DFT results

PbSnSSe (Pmm2), -2.25% biaxial strain in the (001) plane by GGA-PBE → longest distance from S to its first shell of neighbours 3.414 Å, strain normal to the (001) plane 2.147 %
HfTiC (R3m), +1% biaxial strain in the (0001) plane by GGA-PBE → density of states within about 0.2 eV of the Fermi level 0.618 states/eV per atom, mean Fermi velocity 3.158 10⁵ m/s, energy relative to the unstrained cell 3.017 meV/atom, mean in-plane stress, positive in tension 3.311 GPa
Ti2Fe4SnC (P4/mmm), -2.4% biaxial strain in the (100) plane by PET-OMat-S (machine-learned potential) → energy relative to the unstrained cell 14.07 meV/atom, mean in-plane stress, positive in tension -8.473 GPa
10H-ZnS (P63mc), started as P63mc (form 1) by GGA-PBE → volume 20 Å³ per atom [experimental value: volume = 19.76 Å³/atom (10-layer polytype, diffraction)]
FeCo2 (C2/m) by PET-OMat-S (machine-learned potential) → volume 11 Å³ per atom
ReSeTe (P-6m2) by DFT-LDA → density of states within about 0.2 eV of the Fermi level 0.984 states/eV per atom, largest spin moment on one atom 0.000 μB
Sc4VN5 (R-3m) by MACE-MPA-0 (machine-learned potential) → bulk modulus 213 GPa
WMoN2 (P3m1), P3m1 order with 6% unlike pairs by DFT-LDA → density of states within about 0.4 eV of the Fermi level 0.365 states/eV per atom, energy relative to the P3m1 order with 12% unlike pairs 3.222 meV/atom